DFT results

- yttrium orthoniobate (P2/c), (001) facet, 5.3-Å-thick slab: LDA computed energy band gap 4.08 eV; vs experimental value: bulk YNbO4 (C2/c): band gap = 4.1 eV
- TiSnS₄ (Cm), nanosheet, 1 monolayer: r²SCAN+rVV10 computed energy band gap 0.26 eV
- monoclinic cobalt monogermanide, (100) facet, 17.4-Å-thick slab: optB86b-vdW computed energy band gap 0.00 eV; vs experimental value: bulk CoGe (P213): band gap = 0 eV (metallic, no gap)
- ZrTiSeS₂O₃, nanosheet: PBEsol computed energy band gap 0.45 eV
- SrBi₂O₄, nanosheet: PBE computed energy band gap 2.85 eV
- alpha-elemental gallium, (010) facet, 15.5-Å-thick slab: PBE+rVV10L computed energy band gap 0.00 eV; vs experimental value: bulk Ga (Cmce): band gap = 0 eV (a metal, no gap)
- GeSi₅ (Imm2), (100) facet, H-terminated 5.8 Å slab: LDA computed energy band gap 1.37 eV
- NaYBi (I4/mmm), (100) facet, 6.7-Å-thick slab: WC computed energy band gap 0.00 eV
- Hf₂ZrSe₂S₃Te, nanosheet: PBE computed energy band gap 0.19 eV
- MgCdIn₄S₈ (F4̄3m): HSE03 computed energy band gap 2.34 eV
- NaBiZrTiO₆ (Cm): PBEsol+U computed energy band gap 3.27 eV
- hexagonal lanthanum trichloride (P6₃/m): PBE computed energy band gap 3.78 eV; vs experimental value: optical gap = 6.53 eV (10 K, luminescence excitation spectrum)
- PbSbAsO₆ (P3̄1c): PBEsol computed energy band gap 1.99 eV
- sodium monosulfide (Fm3̄m), (110) facet, 11.3-Å-thick slab: PBE computed energy band gap 2.31 eV
- Sn₃ZnO₄ (Pmm2), nanosheet, 2L: HSEsol computed energy band gap 1.73 eV
- MgW (Cmmm), (100) facet, 11.8-Å-thick slab: PBE computed energy band gap 0.00 eV
- GaAl₅N₆, slab cut parallel to the (101̄0) plane, film thickness ca. 9 Å, Miller–Bravais indices {11-20} in the hexagonal parent, Sc substitution at the outermost Al positions: HSE06 computed energy band gap 2.89 eV
- PbSi₅ (P3m1), (112̄0) facet, 8.0-Å-thick slab: PBEsol (remark: doubtful: the gap is so narrow that the bands may be crossed or inverted) computed energy band gap 0.04 eV
- GeSb₂Se₂Te₂ (R3m): HSE06 computed energy band gap 0.55 eV
- hafnium titanate (Pc), (010) facet, 5.0-Å-thick slab: PBEsol computed energy band gap 3.31 eV; vs experimental value: HfTiO4 (orthorhombic, Pbcn): optical gap = 3.42 eV (film, annealed, indirect allowed transition, XPS Hf:Ti 0.38:0.62, optical absorption)
- tin antimonide, slab cut parallel to the (001) plane, roughly 9 Å in thickness, outermost Sn sites occupied by Y: PBEsol computed energy band gap 0.00 eV
- CoAlO₃ (R3̄), (112̄0) facet, 9.6-Å-thick slab: PBEsol computed energy band gap 0.23 eV
- In₂GaAl₂Sb₅ (Imm2): LDA computed energy band gap 0.00 eV
- Sr₂Hf₂Pb₂As (Cc): AM05 computed energy band gap 0.00 eV
- silicon(IV) sulfide (P2₁/c): HSE06@PBE computed energy band gap 3.94 eV
- Fe₂Ni (Immm), (010) facet, 5.1-Å-thick slab: PBEsol computed energy band gap 0.00 eV
- Sn₂SSe (R3̄m), (112̄0) facet, 4.1-Å-thick slab: optB88-vdW computed energy band gap 1.27 eV
- TaPO₅ (P4/nmm): PBEsol computed energy band gap 3.72 eV
- Ge₂Sb₂Se₅ (P3̄m1), nanosheet, 1 monolayer: HSE06@PBE computed energy band gap 0.89 eV
- NaInSe₂ (R3̄m), (112̄0) facet, 4.0-Å-thick slab: vdW-DF computed energy band gap 2.36 eV
- NaLiGeTeO₆ (R3): B3LYP computed energy band gap 5.05 eV
- Ga2Te3 (Cc), (010) surface, 14.2 Å film: HSE06@PBE computed energy band gap 0.95 eV; vs experimental value: bulk Ga2Te3 (defect zincblende, F-43m): band gap = 1.35 eV